Simulation summary

TmFe2In in Fm-3m, #225 / GGA-PBEsol / magnetization M 1.40 μ_B/atom
ordered Ba$_{0.5}$Sr$_{0.5}$Bi$_{3}$ in P4/mmm, -1% uniaxial strain along [100] / GGA-PBEsol (remark: doubtful) / DOS within ~0.2 eV of E$_{F}$ 0.535 states/eV per atom / ΔE vs. the undeformed cell 0.162 meV/atom
MgP2SnS6, sheet, +1.6% biaxial strain in its plane / DFT-LDA / IP 5.89 eV
ThAu in Cmcm, +1.5% biaxial strain in the (001) plane / SevenNet-l3i5 (machine-learned potential) / V/N 26.6 Å³ per atom
gray antimony (Sb), -1% biaxial strain in the (0001) plane / PET-OMAD-S (machine-learned potential) / frequency of the lowest Γ-point optical mode (negative values denote imaginary frequencies) 97.56 cm^-1
copper(II) sulphide in P4$_{2}$/mmc / GGA-PBE / V/N 18.3 Å³ per atom; vs experimental value: CuS (P63/mmc): volume 16.96 Å³/atom (295 K, diffraction)
Sb$_{2}$AsPSe$_{8}$, freestanding sheet / r²SCAN / IP 5.48 eV
InB$_{7}$P$_{8}$ in Pmm2, at 3 GPa / GFN1-xTB (tight binding) (remark: doubtful: it relaxed to a cell whose proportions differ from the given one's by over 8%) / V/N 15.4 Å³ per atom
rhombohedral lanthanum aluminium oxide / GGA-PBE / density ρ 6.349 g/cm^3 / average nearest-neighbour interatomic distance 2.038 angstrom / unit cell dimension a 5.418 angstrom / lattice parameter c 13.20 angstrom / La-site bond length averaged over the 3 nearest neighbours 2.496 angstrom; vs experimental value: density 6.51 g/cm³ (rhombohedral perovskite), a = 3.792 Å (pseudocubic perovskite, single crystal, pseudocubic cell)
YNi$_{2}$Si$_{2}$ in I4/mmm, +1% uniaxial strain along [001] / GGA-PBEsol / DOS within ~0.2 eV of E$_{F}$ 0.642 states/eV per atom / ΔE vs. the undeformed cell 0.882 meV/atom / longitudinal stress in uniaxial tension (+) or compression (−) 1.581 GPa
NiIn$_{2}$ in Fm$\bar{3}$m / PET-OMat-S (machine-learned potential) / longitudinal sound velocity v$_{l}$ (polycrystalline) 3.801 km/s / speed of sound (shear waves, polycrystal) 1.954 km/s / elastic Debye temperature θ$_{D}$ 239.4 K
Na$_{2}$CoAlO$_{4}$ in C2/m, -2.4% uniaxial strain along [001], other dimensions held / PET-MAD-S 1.6 (machine-learned potential) / ΔE vs. the undeformed cell 5.570 meV/atom / longitudinal stress in uniaxial tension (+) or compression (−) -8.169 GPa
Ti2TaPd3Ge3 in Amm2, +1.5% biaxial strain in the (100) plane / PET-OMat-S (machine-learned potential) / ΔE vs. the undeformed cell 3.637 meV/atom / direction-averaged in-plane stress σ$_{ip}$ (positive for tension) 2.048 GPa
ordered Zn$_{0.5}$Hg$_{0.5}$S$_{0.5}$Te$_{0.5}$ in P4/mmm / GGA-PBE / V/N 23.5 Å³ per atom
Ca$_{2}$ZnN$_{2}$ in I4/mmm / GGA-PBE (remark: doubtful: it includes the strain energy of another functional's geometry) / formation enthalpy -0.70 eV/atom; vs experimental value: formation enthalpy -378.9 kJ/mol, or -0.7854 eV/atom (powder, high-temperature oxide melt drop solution calorimetry)
elemental silicon-II, +4.5% uniaxial strain along [110] / GFN1-xTB (tight binding) / V/N 17.3 Å³ per atom; vs experimental value: unstrained Si (Fd-3m): volume 20.02 Å³/atom (diffraction)
ordered In$_{0.5}$Sc$_{0.25}$Al$_{0.25}$N in P3m1 / r²SCAN / calculated band gap 1.35 eV
TiTaC$_{2}$ in R3m / GGA-PBE / V/N 13.7 Å³ per atom
ScAlTe$_{2}$H$_{2}$ in Pmm2, at 16 GPa / GGA-PBE / DOS within ~0.2 eV of E$_{F}$ 0.162 states/eV per atom
ordered Hg$_{0.5}$Zn$_{0.5}$S in P3m1, +1.5% uniaxial strain along [11-20] / GGA-PBEsol / strain averaged over the two transverse directions -0.496 %
ordered Sn$_{0.1}$Si$_{0.4}$Ge$_{0.5}$ in Imm2, +1% biaxial strain in the (001) plane / GGA-PBEsol / V/N 22.7 Å³ per atom
TiCoAl2 in R3m / EAM (force field) (remark: doubtful: it relaxed to a cell whose proportions differ from the given one's by over 8%; without LO-TO splitting) / highest-frequency Γ mode without LO–TO splitting 306 cm^-1
NbV3O8 in Cmmm / GGA-PBE / formation enthalpy -2.46 eV/atom
Ti$_{2}$NbN$_{3}$ in Cmmm / GGA-PBEsol / density ρ 6.552 g/cm^3 / average nearest-neighbour interatomic distance 2.108 angstrom / unit cell dimension a 4.277 angstrom / lattice parameter b 12.80 angstrom / lattice parameter c 4.272 angstrom